formula	space group	method	remark	result	lab value
CdGe3Br8	R-3m	r2SCAN with spin–orbit coupling	-	valence spin splitting 0.00 meV; valence spin splitting coefficient α 0.00 eV Å; conduction spin splitting 0.00 meV; conduction spin splitting coefficient α 0.00 eV Å	-
PtAg2Au6	C2/m	DFT-r2SCAN	-	volume 17.1 Å³ per atom	-
GdRhIn2	Cmcm	DFT-r2SCAN	-	mean Bader charge (Gd) 1.49 e; mean Bader charge (Rh) -1.30 e; mean Bader charge (In) -0.09 e	-
Sr2NiTeO6	I4/m	DFT-HSE06	-	calculated band gap 3.80 eV	Sr2NiTeO6 (C2/m): band gap = 3.71 eV (powder, 298 K, diffuse reflectance)
LiIO2F2	Cmcm	DFT-r2SCAN	-	mean Bader charge (Li) 0.93 e; mean Bader charge (I) 2.85 e; mean Bader charge (O) -1.15 e; mean Bader charge (F) -0.74 e	-
Cs2BiWO4(PO4)	Ibca	DFT-r2SCAN	-	hole mass (along a) 0.78 m_e; hole mass (along b) 7.2 m_e	-
Bi2S3	C2/m	r2SCAN+rVV10	-	electron mass (at 3° from a) 0.11 m_e; electron mass (along b) 0.33 m_e; electron mass (at 3° from the normal to the ab plane) 0.65 m_e	Bi2S3 (Pnma): electron mass = 0.76 m_e (polycrystal, 3.4e+19 carriers per cm³, 295 K)
aluminium orthovanadate	C222_1	DFT-r2SCAN	-	quadrupole coupling size (V) 0.136 MHz; highest NQR line (V) 0.028 MHz	-
Hf2MnAg	P4/mmm	DFT-r2SCAN	-	interband ε2 (3 eV) 20; interband ε2 (5 eV) 9.2	-
BaSr2SnN	P4/mmm	r2SCAN+rVV10	-	energy of formation -0.78 eV per atom	-
Sc4RuPd	P4/mmm	DFT-r2SCAN	-	electrons per atom (filled shells, Sc 3d) 1.8; band centre from the Fermi level (filled shells, Sc 3d) -1.53 eV; electrons per atom (filled shells, Ru 4d) 7.5; band centre from the Fermi level (filled shells, Ru 4d) -2.07 eV; electrons per atom (filled shells, Pd 4d) 9.3; band centre from the Fermi level (filled shells, Pd 4d) -3.76 eV	-
Ca4ScSn3	I4/mcm	DFT-r2SCAN	-	electrons per atom (filled shells, Sc 3d) 1.7; band centre from the Fermi level (filled shells, Sc 3d) -1.57 eV; electrons per atom (filled shells, Sn 5s) 1.6; band centre from the Fermi level (filled shells, Sn 5s) -7.12 eV; electrons per atom (filled shells, Sn 5p) 4.1; band centre from the Fermi level (filled shells, Sn 5p) -1.69 eV	-
C5H6LiN3O3	P21/c	r2SCAN+rVV10	-	electrons per atom (filled shells, C 2p) 2.3; band centre from the valence band top (filled shells, C 2p) -5.53 eV; electrons per atom (filled shells, O 2p) 4.9; band centre from the valence band top (filled shells, O 2p) -3.57 eV; electrons per atom (filled shells, N 2p) 3.7; band centre from the valence band top (filled shells, N 2p) -4.36 eV	-
BaGd2Se4	Pnma	r2SCAN+rVV10	-	mean Bader basin volume (Ba) 26.9 Å³; mean Bader basin volume (Gd) 17.6 Å³; mean Bader basin volume (Se) 35.6 Å³	-
PdAsSe	P2_13	DFT-r2SCAN	metallic, and in good metals electrons carry most of the heat	electronic thermal conductivity by Wiedemann Franz at 300 K 18 W/(m K); bulk over shear modulus 2.66; longitudinal sound speed 4.58 km/s; transverse sound speed 2.29 km/s; mean sound speed 2.57 km/s; Debye temperature 285 K; minimum lattice thermal conductivity 0.71 W/(m K)	-
Sc6BTe5	C2/m	DFT-r2SCAN	-	mean Bader charge (Sc) 1.55 e; mean Bader charge (B) -2.57 e; mean Bader charge (Te) -1.35 e	-